First-principles data

r2SCAN run on tetragonal Ca5Ga (110) [No. 123], slab thickness = 10.6 Å finished: surface energy = 0.5 J/m²
HSE06 run on Pt2PdTe6 [P-31m], (10-10) surface, 12.1 Å film (remark: doubtful: it includes the strain energy of another functional's geometry) finished: surface energy = 0.8 J/m²
LDA run on tetragonal ordered Sr0.5Ca0.5Ag (110) [No. 123], slab thickness = 10.6 Å finished: density of states within about 0.2 eV of the Fermi level = 0.661 states/eV per atom
HSE06 run on tetragonal Au5Zn4Ge [No. 123] finished: density of states within about 0.2 eV of the Fermi level = 0.205 states/eV per atom
r2SCAN run on hexagonal SrIrZn2 [No. 194] finished: lattice constant a = 4.311 Å, lattice constant c = 10.69 Å
r2SCAN run on hexagonal CsNiI3 (10-10) [No. 194], slab thickness = 6.8 Å (remark: not the ground state) finished: calculated band gap = 1.3 eV; vs expt.: bulk CsNiI3 (P63/mmc): optical gap = 1.47 eV (powder, diffuse reflectance)
HISS+SOC run on BaNiGe [Pnma] finished: density of states within about 0.4 eV of the Fermi level = 0.402 states/eV per atom
PBEsol run on triclinic Ca4GeTe3S2 [No. 1] finished: onset of strong absorption (10 per μm) = 2.507 eV, reflectance at 589 nm = 31.08 %, extinction coefficient at 589 nm = 0.070, refractive index at 193 nm = 1.572, extinction coefficient at 193 nm = 1.990